Relaxed structures from a DFT study of Hf on Mo's site in MoS2 (R3m)

They can include metastable forms and reference structures, such as a clean host or a free molecule. Learned potentials proposed many of the starting structures, and made any amorphous part.

A periodic cell (HfMo15S32, atomic moments summing to 1.7 μB), relaxed in r2SCAN+rVV10 with forces of up to 0.14 eV/Å left:
48
Lattice="6.3508 -3.6667 -6.1949 0 7.3333 -6.1949 6.3508 3.6667 6.1949" pbc="T T T"
S 6.354 -1.724 -7.774
S 4.763 0.943 -7.754
S 3.21 3.648 -7.768
S 6.354 3.67 -7.759
S 1.676 6.369 -7.778
S 11.034 6.37 -7.774
Mo 4.756 -0.87 -6.193
Mo 7.955 -0.873 -6.193
Mo 3.177 1.839 -6.198
Mo 6.355 1.847 -6.197
Mo 1.662 4.546 -6.198
Mo 11.047 4.545 -6.199
Mo 4.774 4.581 -6.2
Mo 7.934 4.582 -6.201
Mo 6.355 7.322 -6.196
Mo 9.467 7.325 -6.201
S 6.354 -1.727 -4.616
S 4.762 0.949 -4.636
S 7.948 0.947 -4.637
S 3.211 3.649 -4.629
S 6.354 3.673 -4.639
S 9.497 3.65 -4.63
S 1.679 6.365 -4.618
S 4.791 6.412 -4.635
S 7.916 6.41 -4.633
S 11.029 6.366 -4.622
S 4.791 -0.923 -1.564
S 7.915 -0.925 -1.568
S 3.179 1.834 -1.551
S 9.532 1.834 -1.55
S 1.596 4.607 -1.56
S 4.769 4.586 -1.556
S 7.94 4.585 -1.557
S 3.148 7.315 -1.574
S 6.354 1.837 -1.546
S 6.355 7.349 -1.537
Hf 0.008 0.001 -0.003
Mo 3.235 -0.003 -0.004
Mo 4.756 2.753 -0.001
Mo 7.953 2.753 -0.001
Mo 3.18 5.506 -0.004
Mo 6.355 5.506 -0.004
S 3.18 1.833 1.548
S 6.354 1.837 1.545
S 9.53 1.83 1.546
S 6.354 7.357 1.527
S 4.77 4.588 1.554
S 7.939 4.588 1.555

A periodic cell (HfMo15S32, charge +2), relaxed in r2SCAN+rVV10:
48
Lattice="6.3508 -3.6667 -6.1949 0 7.3333 -6.1949 6.3508 3.6667 6.1949" pbc="T T T"
S 3.22 3.638 -7.751
S 9.483 3.639 -7.754
S 6.352 -1.718 -7.735
S 4.755 0.946 -7.731
S 7.946 0.945 -7.731
S 6.35 3.671 -7.735
S 1.676 6.364 -7.744
S 4.798 6.408 -7.742
S 7.904 6.408 -7.744
S 11.029 6.365 -7.743
Mo 4.751 -0.869 -6.171
Mo 7.953 -0.87 -6.172
Mo 6.351 1.842 -6.176
Mo 1.693 4.527 -6.177
Mo 11.01 4.53 -6.18
Mo 4.771 4.583 -6.178
Mo 7.933 4.582 -6.181
Hf 0.006 7.324 -6.182
Mo 3.253 7.323 -6.182
Mo 6.352 7.32 -6.173
Mo 9.452 7.322 -6.184
S 6.353 -1.722 -4.615
S 4.754 0.954 -4.617
S 7.95 0.954 -4.619
S 3.218 3.64 -4.604
S 9.485 3.64 -4.607
S 6.352 3.673 -4.62
S 1.679 6.36 -4.615
S 4.797 6.412 -4.608
S 7.908 6.411 -4.61
S 11.024 6.359 -4.62
S 3.172 1.825 -1.536
S 6.352 1.841 -1.521
S 9.532 1.828 -1.537
S 4.77 4.584 -1.542
S 7.934 4.583 -1.54
S 6.354 7.36 -1.51
Mo 4.736 2.749 0.017
Mo 7.969 2.747 0.018
Mo 3.193 5.498 0.015
Mo 6.352 5.511 0.011
Mo 9.512 5.498 0.018
S 6.352 7.371 1.534
S 3.177 1.826 1.572
S 6.352 1.846 1.558
S 9.529 1.825 1.572
S 4.772 4.586 1.574
S 7.929 4.585 1.575

A periodic cell (HfMo15S32, charge -2), relaxed in r2SCAN+rVV10 with forces of up to 0.11 eV/Å left:
48
Lattice="6.3508 -3.6667 -6.1949 0 7.3333 -6.1949 6.3508 3.6667 6.1949" pbc="T T T"
Hf 6.352 3.668 -12.37
S 6.352 -1.746 -7.771
S 1.661 6.376 -7.765
S 11.042 6.376 -7.766
S 4.765 0.935 -7.742
S 7.939 0.935 -7.741
S 3.194 3.657 -7.741
S 6.352 3.666 -7.74
S 9.51 3.658 -7.74
S 4.781 6.409 -7.736
S 7.924 6.409 -7.736
Mo 4.752 -0.876 -6.18
Mo 7.951 -0.876 -6.179
Mo 3.189 1.84 -6.18
Mo 6.352 1.843 -6.181
Mo 9.515 1.84 -6.179
Mo 1.621 4.553 -6.18
Mo 4.774 4.577 -6.18
Mo 7.931 4.577 -6.179
Mo 11.083 4.554 -6.179
Mo 3.217 7.323 -6.178
Mo 6.352 7.321 -6.177
Mo 9.487 7.324 -6.178
S 6.351 -1.741 -4.585
S 4.765 0.936 -4.617
S 7.939 0.936 -4.617
S 3.194 3.656 -4.617
S 6.352 3.666 -4.62
S 9.51 3.657 -4.616
S 1.667 6.371 -4.587
S 4.781 6.408 -4.619
S 7.923 6.409 -4.619
S 11.04 6.373 -4.588
S 3.175 1.832 -1.527
S 6.351 1.831 -1.531
S 9.528 1.832 -1.528
S 4.763 4.585 -1.531
S 7.941 4.585 -1.532
S 6.351 7.339 -1.527
Mo 4.763 2.75 0.02
Mo 7.94 2.75 0.019
Mo 6.352 5.503 0.019
S 3.171 1.83 1.561
S 6.352 1.831 1.571
S 9.532 1.831 1.56
S 4.761 4.586 1.571
S 7.943 4.586 1.57
S 6.352 7.343 1.559

A periodic cell (HfMo15S32, charge -1, atomic moments summing to 0.8 μB), relaxed in r2SCAN+rVV10 with forces of up to 0.12 eV/Å left:
48
Lattice="6.3508 -3.6667 -6.1949 0 7.3333 -6.1949 6.3508 3.6667 6.1949" pbc="T T T"
S 6.355 -1.724 -7.786
S 4.765 0.947 -7.765
S 6.353 3.666 -7.768
S 1.676 6.37 -7.788
S 11.033 6.369 -7.792
Mo 4.759 -0.865 -6.204
Mo 7.947 -0.865 -6.201
Mo 3.186 1.84 -6.204
Mo 6.353 1.849 -6.204
Mo 9.52 1.839 -6.201
Mo 11.079 4.549 -6.211
Mo 1.625 4.551 -6.211
Mo 4.776 4.577 -6.208
Mo 7.929 4.576 -6.208
Mo 3.226 7.318 -6.204
Mo 9.479 7.319 -6.209
S 6.352 -1.73 -4.626
S 4.764 0.948 -4.64
S 7.94 0.949 -4.637
S 3.197 3.658 -4.645
S 6.352 3.672 -4.645
S 9.508 3.658 -4.644
S 1.671 6.371 -4.631
S 4.788 6.408 -4.648
S 7.92 6.409 -4.649
S 11.034 6.372 -4.633
S 4.789 -0.923 -1.567
S 7.917 -0.925 -1.569
S 6.352 1.836 -1.555
S 9.533 1.836 -1.552
S 1.592 4.612 -1.568
S 4.763 4.583 -1.555
S 7.941 4.584 -1.557
S 3.156 7.317 -1.572
S 6.353 7.334 -1.556
S 9.55 7.319 -1.573
S 3.173 1.837 -1.548
Mo 6.354 -0.006 -0.009
Mo 4.76 2.749 -0.002
Mo 7.945 2.75 -0.005
Mo 6.353 5.501 -0.006
S 3.169 1.832 1.537
S 6.355 1.834 1.546
S 9.537 1.833 1.532
S 4.764 4.588 1.549
S 7.944 4.588 1.547
S 6.353 7.345 1.529
Hf 6.353 3.665 6.177

A periodic cell (HfMo15S32, charge +1, atomic moments summing to 0.8 μB), relaxed in r2SCAN+rVV10 with forces of up to 0.15 eV/Å left:
48
Lattice="6.3508 -3.6667 -6.1949 0 7.3333 -6.1949 6.3508 3.6667 6.1949" pbc="T T T"
S 6.354 -1.716 -7.762
S 4.762 0.949 -7.751
S 7.948 0.948 -7.752
S 3.212 3.643 -7.767
S 6.354 3.668 -7.758
S 1.682 6.362 -7.771
S 11.028 6.364 -7.77
Mo 4.762 -0.863 -6.19
Mo 7.948 -0.866 -6.19
Mo 3.174 1.837 -6.196
Mo 6.355 1.848 -6.195
Mo 1.662 4.543 -6.201
Mo 11.047 4.542 -6.202
Mo 4.774 4.58 -6.202
Mo 7.934 4.58 -6.204
Mo 3.241 7.321 -6.2
Mo 6.355 7.326 -6.197
Mo 9.462 7.318 -6.203
S 6.354 -1.719 -4.626
S 4.761 0.958 -4.634
S 7.949 0.957 -4.634
S 3.212 3.65 -4.631
S 6.355 3.678 -4.64
S 9.496 3.651 -4.633
S 1.683 6.364 -4.629
S 4.795 6.412 -4.639
S 7.912 6.41 -4.637
S 11.024 6.364 -4.632
S 4.796 -0.924 -1.564
S 7.911 -0.925 -1.567
S 4.769 4.584 -1.554
S 7.941 4.583 -1.554
S 3.146 7.31 -1.573
S 3.173 1.833 -1.547
S 6.354 1.84 -1.543
S 9.537 1.833 -1.547
S 6.355 7.345 -1.539
Mo 4.748 2.748 0.002
Mo 7.961 2.748 0.002
Mo 3.183 5.504 -0.002
Mo 6.355 5.506 -0.004
Hf 6.356 10.991 -0.006
S 3.175 1.833 1.547
S 6.354 1.841 1.543
S 9.535 1.831 1.545
S 6.353 7.358 1.524
S 4.771 4.589 1.554
S 7.938 4.589 1.555

A periodic cell (HfMo15S32, charge +1, atomic moments summing to 2.5 μB), relaxed in r2SCAN+rVV10:
48
Lattice="6.3508 -3.6667 -6.1949 0 7.3333 -6.1949 6.3508 3.6667 6.1949" pbc="T T T"
S 6.354 -1.728 -7.77
S 4.759 0.953 -7.76
S 3.203 3.65 -7.763
S 6.354 3.668 -7.757
S 1.674 6.377 -7.776
S 11.035 6.378 -7.778
Mo 4.753 -0.841 -6.195
Mo 7.956 -0.84 -6.195
Mo 6.355 1.842 -6.197
Mo 1.646 4.538 -6.199
Mo 11.063 4.538 -6.2
Mo 4.779 4.583 -6.198
Mo 7.932 4.583 -6.199
Mo 3.248 7.301 -6.199
Mo 9.462 7.302 -6.201
S 6.354 -1.731 -4.624
S 4.758 0.956 -4.631
S 7.951 0.957 -4.63
S 3.202 3.651 -4.633
S 6.355 3.669 -4.638
S 9.507 3.651 -4.633
S 1.676 6.374 -4.622
S 4.798 6.408 -4.627
S 7.911 6.409 -4.628
S 11.033 6.373 -4.622
S 4.797 -0.925 -1.571
S 7.91 -0.925 -1.571
S 6.354 1.836 -1.559
S 1.598 4.621 -1.565
S 4.771 4.579 -1.559
S 7.937 4.58 -1.559
S 3.154 7.317 -1.568
S 3.172 1.837 -1.542
S 9.535 1.837 -1.543
S 6.354 7.337 -1.546
Hf 0.004 0 -0.006
Mo 6.354 0.001 -0.001
Mo 4.769 2.749 -0.001
Mo 7.941 2.749 -0.001
Mo 3.187 5.5 -0.003
Mo 6.355 5.504 -0.004
Mo 9.522 5.5 -0.003
S 3.173 1.834 1.539
S 9.535 1.834 1.538
S 6.354 7.343 1.534
S 6.354 1.836 1.558
S 4.773 4.581 1.558
S 7.936 4.581 1.558

A periodic cell (HfMo31S64, charge -2), relaxed in r2SCAN+rVV10:
96
Lattice="-12.7017 0 0 -6.3508 -11 0 -6.3508 -3.6667 12.3898" pbc="T T T"
Hf -6.351 -10.998 0.006
Mo -14.288 -8.247 0.004
Mo -11.115 -8.247 0.004
Mo -7.953 -8.209 0.004
Mo -4.749 -8.209 0.004
Mo -12.702 -5.499 0.004
Mo -9.52 -5.495 0.003
Mo -6.351 -5.489 0.003
Mo -3.182 -5.494 0.003
Mo -11.087 -2.78 0.004
Mo -7.93 -2.752 0.003
Mo -4.771 -2.752 0.003
Mo -1.615 -2.78 0.004
Mo -9.485 -0.005 0.004
Mo -6.351 -0.005 0.003
Mo -3.216 -0.005 0.004
S -9.526 -9.165 1.55
S -12.702 -3.664 1.55
S -15.878 -9.165 1.55
S -12.702 -9.166 1.557
S -6.351 -9.082 1.594
S -14.291 -6.414 1.557
S -11.113 -6.414 1.556
S -7.941 -6.395 1.563
S -4.761 -6.395 1.563
S -9.51 -3.676 1.563
S -6.351 -3.665 1.561
S -3.191 -3.676 1.563
S -11.043 -0.956 1.594
S -1.659 -0.955 1.594
S -7.921 -0.923 1.563
S -4.781 -0.922 1.563
S -19.053 -10.998 4.634
S -15.876 -10.998 4.637
S -12.702 -10.998 4.637
S -9.527 -10.998 4.637
S -17.464 -8.248 4.637
S -14.29 -8.248 4.636
S -11.114 -8.248 4.636
S -7.939 -8.248 4.637
S -15.877 -5.498 4.637
S -12.702 -5.498 4.636
S -9.526 -5.498 4.637
S -6.351 -5.498 4.639
S -14.29 -2.749 4.637
S -11.114 -2.749 4.637
S -7.938 -2.749 4.639
S -4.764 -2.749 4.639
Mo -12.702 -12.831 6.194
Mo -17.465 -10.082 6.191
Mo -14.289 -10.081 6.191
Mo -11.114 -10.081 6.191
Mo -7.938 -10.082 6.191
Mo -15.877 -7.332 6.191
Mo -12.702 -7.332 6.19
Mo -9.527 -7.332 6.191
Mo -6.351 -7.332 6.192
Mo -14.289 -4.582 6.191
Mo -11.114 -4.582 6.191
Mo -7.939 -4.582 6.194
Mo -4.763 -4.582 6.194
Mo -12.702 -1.831 6.191
Mo -9.526 -1.832 6.192
Mo -3.176 -1.832 6.192
S -19.053 -10.998 7.747
S -15.877 -10.998 7.748
S -12.702 -10.996 7.746
S -9.527 -10.998 7.748
S -17.464 -8.248 7.748
S -14.288 -8.248 7.746
S -11.115 -8.248 7.746
S -7.939 -8.248 7.748
S -15.875 -5.5 7.747
S -12.702 -5.499 7.746
S -9.528 -5.499 7.746
S -14.289 -2.749 7.747
S -11.114 -2.749 7.747
S -6.351 -5.498 7.751
S -7.938 -2.748 7.751
S -4.763 -2.748 7.751
S -22.228 -12.831 10.849
S -19.053 -12.832 10.841
S -15.877 -12.831 10.849
S -12.702 -12.752 10.806
S -20.641 -10.081 10.841
S -17.465 -10.081 10.841
S -14.291 -10.063 10.833
S -11.112 -10.063 10.833
S -19.053 -7.33 10.849
S -15.862 -7.342 10.833
S -12.702 -7.331 10.835
S -9.541 -7.342 10.833
S -17.396 -4.62 10.807
S -14.273 -4.588 10.833
S -11.131 -4.588 10.833
S -8.007 -4.621 10.806

A periodic cell (HfMo31S64, charge -1, atomic moments summing to 0.9 μB), relaxed in r2SCAN+rVV10:
96
Lattice="-12.7017 0 0 -6.3508 -11 0 -6.3508 -3.6667 12.3898" pbc="T T T"
Hf -6.353 -10.998 -0.001
Mo -14.289 -8.247 0.001
Mo -11.115 -8.247 0.001
Mo -7.95 -8.201 0
Mo -4.752 -8.2 0
Mo -12.702 -5.498 0.001
Mo -9.522 -5.495 -0.001
Mo -6.351 -5.484 0
Mo -3.179 -5.495 0
Mo -11.08 -2.781 -0.001
Mo -7.927 -2.754 -0.001
Mo -4.774 -2.753 -0.001
Mo -1.622 -2.781 -0.001
Mo -9.479 -0.011 0
Mo -6.35 -0.001 -0.001
Mo -3.222 -0.009 -0.001
S -15.88 -9.165 1.544
S -9.524 -9.165 1.544
S -12.702 -3.662 1.543
S -12.702 -9.164 1.554
S -6.351 -9.073 1.578
S -14.29 -6.414 1.554
S -11.113 -6.413 1.554
S -7.942 -6.389 1.558
S -4.76 -6.388 1.559
S -9.507 -3.679 1.558
S -6.351 -3.664 1.56
S -3.195 -3.679 1.558
S -11.036 -0.959 1.576
S -1.666 -0.959 1.578
S -7.915 -0.924 1.558
S -4.786 -0.923 1.558
S -19.053 -10.997 4.634
S -15.877 -10.998 4.636
S -12.702 -10.998 4.637
S -9.527 -10.998 4.637
S -17.465 -8.247 4.636
S -14.29 -8.248 4.635
S -11.113 -8.248 4.635
S -7.938 -8.247 4.637
S -15.878 -5.497 4.638
S -12.702 -5.496 4.635
S -9.526 -5.497 4.638
S -6.351 -5.497 4.64
S -14.29 -2.748 4.637
S -11.113 -2.748 4.636
S -7.938 -2.748 4.639
S -4.763 -2.748 4.639
Mo -15.877 -12.831 6.192
Mo -12.702 -12.831 6.194
Mo -9.526 -12.831 6.192
Mo -17.465 -10.081 6.189
Mo -14.289 -10.081 6.19
Mo -11.114 -10.081 6.19
Mo -7.939 -10.081 6.19
Mo -15.877 -7.331 6.19
Mo -12.702 -7.331 6.188
Mo -9.526 -7.331 6.19
Mo -6.351 -7.331 6.192
Mo -14.289 -4.581 6.19
Mo -11.114 -4.581 6.19
Mo -7.939 -4.581 6.194
Mo -4.763 -4.581 6.194
Mo -12.701 -1.831 6.19
S -19.052 -10.997 7.744
S -15.877 -10.997 7.746
S -12.702 -10.995 7.745
S -9.527 -10.997 7.746
S -17.464 -8.248 7.746
S -14.288 -8.247 7.743
S -11.115 -8.247 7.744
S -7.939 -8.248 7.746
S -15.875 -5.499 7.745
S -12.701 -5.499 7.744
S -9.528 -5.499 7.745
S -6.351 -5.497 7.75
S -14.289 -2.748 7.746
S -11.114 -2.748 7.746
S -7.939 -2.747 7.75
S -4.763 -2.747 7.75
S -22.229 -12.831 10.847
S -19.053 -12.83 10.837
S -15.877 -12.83 10.846
S -12.702 -12.74 10.813
S -20.64 -10.081 10.837
S -17.465 -10.081 10.837
S -14.293 -10.056 10.831
S -11.111 -10.055 10.832
S -19.053 -7.33 10.846
S -15.857 -7.345 10.831
S -12.702 -7.331 10.828
S -9.546 -7.346 10.831
S -17.387 -4.624 10.813
S -14.266 -4.59 10.831
S -11.137 -4.59 10.831
S -8.016 -4.625 10.811

A periodic cell (HfMo15S32, net moment 2 μB), relaxed in HSE06 with forces of up to 0.11 eV/Å left:
48
Lattice="6.3508 -3.6667 -6.1949 0 7.3333 -6.1949 6.3508 3.6667 6.1949" pbc="T T T"
S 6.352 -1.709 -7.759
S 3.218 3.644 -7.753
S 9.489 3.642 -7.754
S 1.687 6.36 -7.758
S 11.023 6.363 -7.754
S 7.946 0.944 -7.737
S 4.763 0.95 -7.738
S 6.353 3.669 -7.741
S 4.793 6.411 -7.742
S 7.909 6.407 -7.747
Mo 4.758 -0.857 -6.195
Mo 7.957 -0.868 -6.195
Mo 3.179 1.837 -6.197
Mo 6.356 1.848 -6.196
Mo 1.679 4.533 -6.2
Mo 11.03 4.529 -6.201
Mo 4.777 4.58 -6.199
Mo 7.932 4.58 -6.199
Mo 6.355 7.324 -6.197
Mo 9.45 7.324 -6.201
S 7.948 0.947 -4.653
S 4.762 0.953 -4.652
S 6.354 3.671 -4.656
S 4.794 6.411 -4.652
S 6.352 -1.712 -4.635
S 3.219 3.644 -4.642
S 9.489 3.643 -4.642
S 1.689 6.356 -4.64
S 7.91 6.407 -4.648
S 11.019 6.358 -4.646
S 3.181 1.838 -1.532
S 6.354 1.837 -1.53
S 9.531 1.836 -1.528
S 4.769 4.588 -1.537
S 7.94 4.588 -1.537
S 6.354 7.351 -1.515
Hf 0.011 0.009 -0.005
Mo 3.248 0.002 -0.004
Mo 4.761 2.754 -0.001
Mo 7.951 2.754 -0.001
Mo 3.178 5.504 -0.002
Mo 6.355 5.504 -0.002
S 3.181 1.835 1.528
S 6.355 1.836 1.53
S 9.532 1.832 1.523
S 4.77 4.588 1.536
S 7.94 4.588 1.537
S 6.354 7.357 1.505

A periodic cell (HfMo15S32, charge -1, net moment 1 μB), relaxed in HSE06:
48
Lattice="6.3508 -3.6667 -6.1949 0 7.3333 -6.1949 6.3508 3.6667 6.1949" pbc="T T T"
S 6.353 -1.714 -7.763
S 1.685 6.364 -7.77
S 11.021 6.365 -7.772
S 4.763 0.952 -7.746
S 7.943 0.952 -7.745
S 3.198 3.651 -7.748
S 6.353 3.669 -7.747
S 9.507 3.651 -7.748
S 4.793 6.409 -7.745
S 7.912 6.409 -7.745
Mo 4.755 -0.858 -6.204
Mo 7.951 -0.857 -6.203
Mo 3.184 1.838 -6.203
Mo 6.353 1.85 -6.203
Mo 9.523 1.839 -6.202
Mo 1.623 4.543 -6.209
Mo 4.775 4.576 -6.207
Mo 7.932 4.577 -6.207
Mo 3.238 7.319 -6.206
Mo 9.47 7.32 -6.208
S 4.763 0.952 -4.658
S 7.943 0.953 -4.657
S 3.198 3.654 -4.663
S 6.354 3.673 -4.664
S 9.509 3.656 -4.663
S 4.793 6.407 -4.665
S 7.915 6.408 -4.666
S 6.352 -1.719 -4.648
S 1.684 6.365 -4.647
S 11.021 6.365 -4.647
S 3.173 1.837 -1.531
S 6.351 1.838 -1.538
S 9.531 1.837 -1.533
S 4.763 4.585 -1.539
S 7.941 4.585 -1.54
S 6.352 7.331 -1.539
Mo 6.353 -0.003 -0.01
Mo 4.76 2.75 -0.005
Mo 7.945 2.75 -0.006
Mo 6.353 5.498 -0.007
Mo 4.734 8.21 -0.014
Hf 6.352 10.986 -0.016
S 3.17 1.832 1.515
S 6.353 1.836 1.526
S 9.535 1.833 1.513
S 4.764 4.587 1.529
S 7.942 4.586 1.528
S 6.353 7.339 1.513

A periodic cell (HfMo15S32, charge -2), relaxed in HSE06:
48
Lattice="6.3508 -3.6667 -6.1949 0 7.3333 -6.1949 6.3508 3.6667 6.1949" pbc="T T T"
Hf 6.353 3.668 -12.371
S 6.352 -1.737 -7.753
S 4.763 0.937 -7.722
S 7.94 0.937 -7.721
S 3.195 3.656 -7.722
S 6.352 3.667 -7.72
S 9.508 3.657 -7.721
S 1.67 6.37 -7.749
S 4.782 6.411 -7.716
S 7.922 6.41 -7.716
S 11.034 6.371 -7.748
Mo 4.745 -0.874 -6.179
Mo 7.96 -0.874 -6.178
Mo 3.187 1.838 -6.179
Mo 6.352 1.842 -6.18
Mo 9.518 1.838 -6.179
Mo 1.62 4.543 -6.179
Mo 11.084 4.543 -6.178
Mo 4.774 4.577 -6.18
Mo 7.931 4.577 -6.179
Mo 3.223 7.329 -6.178
Mo 6.353 7.324 -6.178
Mo 9.482 7.329 -6.177
S 6.352 -1.733 -4.602
S 4.764 0.938 -4.636
S 7.94 0.939 -4.635
S 3.196 3.654 -4.635
S 6.352 3.666 -4.639
S 9.508 3.654 -4.634
S 1.674 6.366 -4.605
S 4.784 6.409 -4.638
S 7.921 6.409 -4.638
S 11.031 6.367 -4.605
S 3.178 1.835 -1.509
S 6.351 1.833 -1.514
S 9.525 1.835 -1.509
S 4.762 4.586 -1.515
S 7.94 4.586 -1.515
S 6.351 7.335 -1.509
Mo 4.766 2.752 0.018
Mo 7.938 2.752 0.018
Mo 6.352 5.498 0.018
S 3.175 1.833 1.542
S 9.529 1.833 1.541
S 6.352 7.337 1.54
S 6.352 1.832 1.552
S 4.761 4.586 1.552
S 7.943 4.586 1.552

A periodic cell (HfMo15S32), relaxed in HSE06:
48
Lattice="6.3508 -3.6667 -6.1949 0 7.3333 -6.1949 6.3508 3.6667 6.1949" pbc="T T T"
S 1.694 6.359 -7.753
S 11.015 6.36 -7.755
S 6.355 -1.7 -7.743
S 4.763 0.959 -7.739
S 7.946 0.96 -7.738
S 3.202 3.645 -7.741
S 9.506 3.645 -7.741
S 6.354 3.668 -7.743
S 4.801 6.408 -7.739
S 7.907 6.408 -7.739
Mo 4.762 -0.849 -6.194
Mo 7.947 -0.847 -6.193
Mo 3.183 1.836 -6.195
Mo 9.527 1.837 -6.194
Mo 6.355 1.854 -6.196
Mo 1.629 4.542 -6.204
Mo 11.08 4.542 -6.204
Mo 4.777 4.573 -6.203
Mo 7.932 4.574 -6.203
Mo 3.247 7.309 -6.199
Mo 9.462 7.31 -6.201
S 3.203 3.652 -4.658
S 6.354 3.676 -4.657
S 9.506 3.654 -4.658
S 1.693 6.362 -4.652
S 4.801 6.405 -4.661
S 7.909 6.407 -4.662
S 11.015 6.363 -4.651
S 6.354 -1.704 -4.649
S 4.764 0.963 -4.648
S 7.945 0.964 -4.647
S 3.169 1.836 -1.52
S 6.353 1.841 -1.529
S 9.538 1.837 -1.522
S 4.765 4.582 -1.53
S 7.942 4.582 -1.531
S 6.354 7.329 -1.532
Mo 6.354 0.002 -0.004
Mo 4.756 2.746 0.005
Mo 7.952 2.746 0.004
Mo 6.355 5.495 0
Hf 6.354 10.986 -0.009
S 3.167 1.832 1.523
S 6.355 1.838 1.534
S 9.541 1.833 1.52
S 4.766 4.587 1.537
S 7.943 4.586 1.537
S 6.354 7.339 1.518

A periodic cell (HfMo15S32, charge +2), relaxed in HSE06:
48
Lattice="6.3508 -3.6667 -6.1949 0 7.3333 -6.1949 6.3508 3.6667 6.1949" pbc="T T T"
S 6.352 -1.696 -7.727
S 4.753 0.952 -7.712
S 7.95 0.95 -7.712
S 3.229 3.633 -7.739
S 9.474 3.633 -7.741
S 6.35 3.67 -7.718
S 1.7 6.349 -7.729
S 4.804 6.407 -7.728
S 7.898 6.406 -7.73
S 11.006 6.351 -7.728
Mo 4.756 -0.859 -6.171
Mo 7.949 -0.861 -6.171
Mo 6.352 1.844 -6.175
Mo 1.711 4.518 -6.179
Mo 10.993 4.52 -6.182
Mo 4.772 4.584 -6.178
Mo 7.931 4.584 -6.18
Hf 0.005 7.331 -6.185
Mo 3.264 7.324 -6.181
Mo 6.353 7.32 -6.174
Mo 9.437 7.322 -6.184
S 6.352 -1.704 -4.627
S 4.752 0.957 -4.635
S 7.952 0.957 -4.636
S 3.227 3.635 -4.617
S 9.476 3.636 -4.62
S 6.352 3.673 -4.637
S 1.7 6.346 -4.634
S 11.002 6.346 -4.639
S 4.803 6.409 -4.624
S 7.901 6.408 -4.624
S 3.172 1.826 -1.516
S 6.352 1.841 -1.502
S 9.533 1.828 -1.516
S 4.772 4.583 -1.521
S 7.932 4.583 -1.52
S 6.354 7.366 -1.487
Mo 4.734 2.748 0.018
Mo 7.97 2.747 0.018
Mo 3.195 5.502 0.017
Mo 6.352 5.515 0.014
Mo 9.508 5.502 0.019
S 6.352 1.843 1.54
S 6.351 7.376 1.513
S 3.175 1.825 1.552
S 9.531 1.824 1.551
S 4.774 4.586 1.557
S 7.929 4.584 1.557

A periodic cell (HfMo15S32, charge +1, net moment 3 μB), relaxed in HSE06:
48
Lattice="6.3508 -3.6667 -6.1949 0 7.3333 -6.1949 6.3508 3.6667 6.1949" pbc="T T T"
S 6.354 -1.709 -7.761
S 1.693 6.365 -7.764
S 4.804 6.404 -7.751
S 7.904 6.405 -7.75
S 11.017 6.365 -7.765
S 4.759 0.96 -7.745
S 7.948 0.96 -7.746
S 3.21 3.645 -7.75
S 9.498 3.645 -7.75
S 6.354 3.667 -7.738
Mo 4.752 -0.826 -6.196
Mo 7.956 -0.826 -6.196
Mo 3.175 1.836 -6.196
Mo 6.355 1.844 -6.196
Mo 1.661 4.529 -6.199
Mo 11.048 4.53 -6.2
Mo 4.778 4.582 -6.197
Mo 7.931 4.582 -6.197
Mo 3.264 7.298 -6.2
Mo 9.447 7.299 -6.201
S 6.355 3.668 -4.655
S 6.354 -1.713 -4.636
S 4.758 0.961 -4.644
S 7.95 0.962 -4.644
S 3.21 3.646 -4.644
S 9.5 3.646 -4.644
S 1.694 6.362 -4.637
S 4.804 6.404 -4.642
S 7.905 6.405 -4.643
S 11.015 6.362 -4.638
S 3.172 1.838 -1.521
S 6.354 1.837 -1.541
S 9.536 1.838 -1.522
S 4.771 4.58 -1.54
S 7.937 4.581 -1.539
S 6.354 7.339 -1.522
Hf 0.004 0.003 -0.007
Mo 6.354 0.003 -0.001
Mo 4.77 2.75 -0.001
Mo 7.939 2.75 -0.001
Mo 3.183 5.502 -0.002
Mo 6.354 5.501 -0.002
S 3.171 1.835 1.516
S 6.355 1.837 1.541
S 9.537 1.835 1.515
S 4.772 4.581 1.538
S 7.937 4.581 1.539
S 6.354 7.345 1.512

A periodic cell (HfMo15S32, net moment 2 μB), relaxed in DD-RSH-CAM:
48
Lattice="6.3508 -3.6667 -6.1949 0 7.3333 -6.1949 6.3508 3.6667 6.1949" pbc="T T T"
S 6.352 -1.704 -7.762
S 3.218 3.643 -7.753
S 9.489 3.643 -7.753
S 1.69 6.358 -7.762
S 11.019 6.361 -7.759
S 7.947 0.946 -7.736
S 4.762 0.95 -7.736
S 6.353 3.669 -7.74
S 4.794 6.411 -7.742
S 7.909 6.408 -7.746
Mo 4.756 -0.858 -6.195
Mo 7.957 -0.867 -6.194
Mo 3.178 1.837 -6.197
Mo 6.356 1.848 -6.196
Mo 1.679 4.534 -6.2
Mo 11.031 4.531 -6.201
Mo 4.776 4.58 -6.199
Mo 7.932 4.581 -6.199
Mo 6.355 7.324 -6.197
Mo 9.453 7.324 -6.201
S 7.948 0.949 -4.653
S 4.762 0.953 -4.653
S 6.354 3.672 -4.656
S 4.795 6.411 -4.652
S 6.353 -1.707 -4.632
S 3.219 3.644 -4.643
S 9.49 3.644 -4.643
S 1.693 6.355 -4.637
S 7.91 6.408 -4.649
S 11.015 6.356 -4.641
S 3.18 1.837 -1.531
S 6.354 1.837 -1.529
S 9.531 1.836 -1.529
S 4.769 4.587 -1.537
S 7.939 4.587 -1.537
S 6.354 7.352 -1.515
Hf 0.009 0.007 -0.005
Mo 3.247 -0.001 -0.004
Mo 4.76 2.753 -0.001
Mo 7.951 2.754 -0.001
Mo 3.179 5.504 -0.002
Mo 6.355 5.504 -0.002
S 3.18 1.834 1.527
S 6.355 1.837 1.529
S 9.532 1.832 1.523
S 4.77 4.588 1.536
S 7.939 4.588 1.537
S 6.354 7.358 1.504
